Computed values

formula, space group, system, functional, result, experimental value
TiMnTe4, P-3m1, at 1 GPa, r²SCAN, magnetic moment 0.5 μB per atom, -
TiCu, Cmmm, -, r²SCAN, atomic volume 14 Å³ per atom, TiCu (P4/mmm): volume = 14.08 Å³/atom (diffraction)
ZnCdHg2SeTe3, Pmm2, -, LDA, lowest zone-centre optic mode frequency (negative when imaginary) 23.86 cm^-1, -
WPd2, I4/mmm, -, LDA, D(E) averaged from about 0.2 eV below to about 0.2 eV above EF 0.709 states/eV per atom; average Fermi velocity 1.884 10⁵ m/s, -